With MACE-MPA-0 (machine-learned potential), we obtain for Ta2WMn (P4/mmm) an elastic constant C44 of 86.73 GPa, a Poisson's ratio (Hill average) of 0.344, a longitudinal speed of sound in a polycrystal of 5.215 km/s, a transverse speed of sound in a polycrystal of 2.543 km/s and an elastic Debye temperature of 338.5 K.
With PBEsol, we obtain for Sc2Zn2O5 (P-3m1) an elastic constant C44 of -0.47 GPa.
With PET-OMAD-S (machine-learned potential), we obtain for Ga2AlNP2 (P3m1) an elastic constant C44 of 42.01 GPa, a Poisson's ratio (Hill average) of 0.293 and a Vickers hardness (empirical estimate) of 6.964 GPa.
Calculations on KSrBi (P4/nmm) with LDA yield an elastic constant C44 of 3.57 GPa, a Poisson's ratio (Hill average) of 0.343, a longitudinal speed of sound in a polycrystal of 2.422 km/s, a transverse speed of sound in a polycrystal of 1.184 km/s and an elastic Debye temperature of 114.0 K.
With PBEsol, we obtain for ZnHfN2 (R-3m) an elastic constant C44 of -4.26 GPa.
Calculations on Pb2SnSSe2 (P-3m1) with MACE-MPA-0 (machine-learned potential) yield an elastic constant C44 of 33.14 GPa, a Poisson's ratio (Hill average) of 0.301, a longitudinal speed of sound in a polycrystal of 3.251 km/s, a transverse speed of sound in a polycrystal of 1.736 km/s and an elastic Debye temperature of 189.2 K.
With PBEsol, we obtain for TiIrZn2 (F-43m) an elastic constant C44 of 86.60 GPa and a Poisson's ratio (Hill average) of 0.412.
With Stillinger-Weber (force field), we obtain for ZnCd4S5 (I-4) an elastic constant C44 of 41.93 GPa, a highest zone-centre vibration of the computed cell of 422.8 cm⁻¹, a Poisson's ratio (Hill average) of 0.249, a longitudinal speed of sound in a polycrystal of 4.908 km/s, a transverse speed of sound in a polycrystal of 2.836 km/s and an elastic Debye temperature of 325.9 K.
With MACE-MPA-0 (machine-learned potential), we obtain for BaAg4Zn (P-6m2) an elastic constant C44 of 18.60 GPa, a Poisson's ratio (Hill average) of 0.338, a longitudinal speed of sound in a polycrystal of 3.064 km/s, a transverse speed of sound in a polycrystal of 1.517 km/s and an elastic Debye temperature of 177.7 K.
Calculations on Ti4C3Bi (P63/mmc) with PET-OMat-S (machine-learned potential) yield an elastic constant C44 of 51.40 GPa and a Poisson's ratio (Hill average) of 0.291.
With PBEsol, we obtain for Lu2C3N6 (R32) an elastic constant C44 of 28.49 GPa, a Poisson's ratio (Hill average) of 0.358, a longitudinal speed of sound in a polycrystal of 5.154 km/s, a transverse speed of sound in a polycrystal of 2.422 km/s and an elastic Debye temperature of 328.8 K.
Calculations on WC-type vanadium mononitride (P-6m2) with PET-MAD-S 1.6 (machine-learned potential) yield an elastic constant C44 of 237.6 GPa, a Poisson's ratio (Hill average) of 0.164, a longitudinal speed of sound in a polycrystal of 10.10 km/s, a transverse speed of sound in a polycrystal of 6.405 km/s and an elastic Debye temperature of 1026 K. When VN (B1, Fm-3m) is measured, the Debye temperature is 420 K (calorimetric, computed per mole of metal atoms, not per mole of all atoms, low-temperature specific heat). When VN (Fm-3m) is measured, the Poisson's ratio is 0.256 (film, VRH average of measured elastic constants).
With EAM (force field), we obtain for Ta2CoAl3 (P63/mmc) (remark: doubtful: it relaxed to a cell whose proportions differ from the given one's by over 8%) an elastic constant C44 of 29.17 GPa, a Poisson's ratio (Hill average) of 0.377, a longitudinal speed of sound in a polycrystal of 4.444 km/s, a transverse speed of sound in a polycrystal of 1.975 km/s and an elastic Debye temperature of 263.4 K.
Calculations on Co5Pt2Pd (R3m) with EAM (force field) yield an elastic constant C44 of 55.38 GPa and a Poisson's ratio (Hill average) of 0.358.
With MACE-MPA-0 (machine-learned potential), we obtain for Nb2Ru (I4/mmm) an elastic constant C44 of 57.18 GPa, a Poisson's ratio (Hill average) of 0.390, a longitudinal speed of sound in a polycrystal of 5.593 km/s, a transverse speed of sound in a polycrystal of 2.377 km/s and an elastic Debye temperature of 313.6 K.
Calculations on SrAgCuGe2 (I-4m2) with MACE-MPA-0 (machine-learned potential) yield an elastic constant C44 of 28.34 GPa and a Poisson's ratio (Hill average) of 0.313.
With EAM (force field), we obtain for Co3NiCu3 (R3m) an elastic constant C44 of 52.60 GPa, a Poisson's ratio (Hill average) of 0.312, a longitudinal speed of sound in a polycrystal of 5.086 km/s, a transverse speed of sound in a polycrystal of 2.660 km/s and an elastic Debye temperature of 393.8 K.
Calculations on HfTaN (P4/nmm) with MACE-MPA-0 (machine-learned potential) yield an elastic constant C44 of 125.4 GPa, a Poisson's ratio (Hill average) of 0.305, a longitudinal speed of sound in a polycrystal of 5.267 km/s, a transverse speed of sound in a polycrystal of 2.791 km/s and an elastic Debye temperature of 386.4 K.
Calculations on In8Sn (I4/mmm) with PET-OMAD-S (machine-learned potential) (remark: doubtful: it relaxed to a cell whose proportions differ from the given one's by over 8%) yield an elastic constant C44 of 13.93 GPa, a Poisson's ratio (Hill average) of 0.441, a longitudinal speed of sound in a polycrystal of 2.573 km/s, a transverse speed of sound in a polycrystal of 0.837 km/s and an elastic Debye temperature of 95.99 K.
With MACE-MPA-0 (machine-learned potential), we obtain for Rh4Co5 (I4/mmm) an elastic constant C44 of 146.1 GPa, a Poisson's ratio (Hill average) of 0.282, a longitudinal speed of sound in a polycrystal of 5.920 km/s, a transverse speed of sound in a polycrystal of 3.260 km/s and an elastic Debye temperature of 464.2 K.
With PET-MAD-S 1.6 (machine-learned potential), we obtain for CsAuH3 (I4/mmm) an elastic constant C44 of 12.11 GPa, a Poisson's ratio (Hill average) of 0.238, a longitudinal speed of sound in a polycrystal of 2.208 km/s, a transverse speed of sound in a polycrystal of 1.295 km/s and an elastic Debye temperature of 162.3 K.
Calculations on Co2CuAl4 (I4/mmm) with MACE-MPA-0 (machine-learned potential) yield an elastic constant C44 of 44.22 GPa, a Poisson's ratio (Hill average) of 0.354, a longitudinal speed of sound in a polycrystal of 5.827 km/s, a transverse speed of sound in a polycrystal of 2.768 km/s and an elastic Debye temperature of 389.5 K.
With PET-OMat-S (machine-learned potential), we obtain for W3RuIr2 (P4/mmm) an elastic constant C44 of 194.9 GPa, a Poisson's ratio (Hill average) of 0.283, a longitudinal speed of sound in a polycrystal of 5.301 km/s, a transverse speed of sound in a polycrystal of 2.918 km/s and an elastic Debye temperature of 391.5 K.
With r2SCAN, we obtain for Ir5Rh4Co (P4/mmm) (remark: doubtful) an elastic constant C44 of 227.8 GPa, a Poisson's ratio (Hill average) of 0.250, a longitudinal speed of sound in a polycrystal of 5.719 km/s, a transverse speed of sound in a polycrystal of 3.302 km/s and an elastic Debye temperature of 456.2 K.
Calculations on Zr4PdAg (P4/mmm) with EAM (force field) yield an elastic constant C44 of 65.26 GPa, a Poisson's ratio (Hill average) of 0.401, a longitudinal speed of sound in a polycrystal of 4.526 km/s, a transverse speed of sound in a polycrystal of 1.843 km/s and an elastic Debye temperature of 224.4 K.
Calculations on Ba4Mg3 (I4/mmm) with MACE-MPA-0 (machine-learned potential) yield an elastic constant C44 of 10.60 GPa, a Poisson's ratio (Hill average) of 0.266, a longitudinal speed of sound in a polycrystal of 2.827 km/s, a transverse speed of sound in a polycrystal of 1.596 km/s and an elastic Debye temperature of 149.6 K.
With PET-OMat-S (machine-learned potential), we obtain for RuNi4Pd (P4/mmm) an elastic constant C44 of 124.2 GPa, a Poisson's ratio (Hill average) of 0.305, a longitudinal speed of sound in a polycrystal of 5.666 km/s, a transverse speed of sound in a polycrystal of 2.999 km/s and an elastic Debye temperature of 434.9 K.
With PET-OMAD-S (machine-learned potential), we obtain for LiSrBi (P4/nmm) an elastic constant C44 of 22.01 GPa, a Poisson's ratio (Hill average) of 0.219, a longitudinal speed of sound in a polycrystal of 3.175 km/s, a transverse speed of sound in a polycrystal of 1.905 km/s and an elastic Debye temperature of 205.5 K.
Calculations on VNi6Si (P4/mmm) with HSE06 yield an elastic constant C44 of 134.0 GPa and a Poisson's ratio (Hill average) of 0.306.
With PET-OMat-S (machine-learned potential), we obtain for MnCo3 (P-6m2) an elastic constant C44 of 92.17 GPa, a Poisson's ratio (Hill average) of -0.010, a longitudinal speed of sound in a polycrystal of 4.825 km/s, a transverse speed of sound in a polycrystal of 3.428 km/s and an elastic Debye temperature of 502.7 K.
Calculations on K3In2Br5 (I4/mmm) with PET-OMat-S (machine-learned potential) yield an elastic constant C44 of 4.43 GPa, a Poisson's ratio (Hill average) of 0.299, a longitudinal speed of sound in a polycrystal of 2.717 km/s, a transverse speed of sound in a polycrystal of 1.456 km/s and an elastic Debye temperature of 144.5 K.
With PET-OMAD-S (machine-learned potential), we obtain for CaAg4ZnGa2 (R-3m) an elastic constant C44 of 14.80 GPa, a Poisson's ratio (Hill average) of 0.362, a longitudinal speed of sound in a polycrystal of 3.452 km/s, a transverse speed of sound in a polycrystal of 1.607 km/s and an elastic Debye temperature of 204.3 K.